Calculated properties

Compound  Symmetry  Functional  Calculated band-gap energy [eV]  expt.
ZnBe<sub>3</sub>Se<sub>4</sub>  P-43m  DFT-r2SCAN  3.16  -
MoOF<sub>4</sub>  P4/n  DFT-r2SCAN  4.22  -
Y<sub>4</sub>Si<sub>3</sub>H<sub>4</sub>Br<sub>4</sub>F<sub>10</sub>  P-1  DFT-HSE06  3.17  -
YAg<sub>2</sub>Zn<sub>2</sub>(AsO<sub>4</sub>)<sub>3</sub>  I4<sub>1</sub>/acd  DFT-HSE06  2.96  -
Ba2SrWO6  P21/c  an optimally tuned hybrid with spin-orbit coupling  5.08  -
BaO<sub>2</sub>  Pnnm  DFT-HSE06  5.02  -
GeSbTe  Pnna  HSE06+D3  0.62  -
Ga2HfS4  P3m1  r²SCAN+rVV10  0.87  -
SnTe<sub>3</sub>O<sub>8</sub>  Ia-3  DFT-HSE06  4.65  -
Cs<sub>3</sub>AlO<sub>3</sub>  P2<sub>1</sub>/c  DFT-HSE06  3.76  -
LiMgTaO<sub>3</sub>  Imm2  r²SCAN+rVV10  0.00  -
SrAcGaTiO<sub>6</sub>  P2<sub>1</sub>/m  PBE0  5.71  -
BiAlSe2  R-3m  r²SCAN+rVV10  0.00  -
ordered Fe<sub>3</sub>Ge<sub>0.5</sub>Si<sub>0.5</sub>  P4/mmm  DFT-r2SCAN  0.00  -
Cu2CdGeTeSe3  Cm  r²SCAN+rVV10  0.12  -
MoB<sub>2</sub>S<sub>4</sub>  R3m  r²SCAN+rVV10  1.32  -
CsGeCl3  I-43m  r²SCAN+rVV10  1.87  -
Bi2TeSe2  P-3m1  DFT-HSE06  1.42  Bi2TeSe2 (alloy, R-3m): band gap 0.25 eV (ARPES at 10-80 K)
CaY<sub>2</sub>Bi<sub>2</sub>Te<sub>3</sub>  P4/nmm  r²SCAN+rVV10  0.00  -
SbOCl<sub>2</sub>  Fddd  HSE06+D3  2.16  -
BeSiN<sub>2</sub>  Pmc2<sub>1</sub>  DFT-HSE06  6.41  -
Sc2S3  Cmc21  HSEsol  2.00  Sc2S3 (Fddd): band gap 2.8 eV
ZnH<sub>2</sub>  P4<sub>2</sub>/mnm  DFT-HSE06  2.19  -
YOF  P2/c  DFT-HSE06  6.66  YOF (R-3m): band gap 7.2 eV (powder)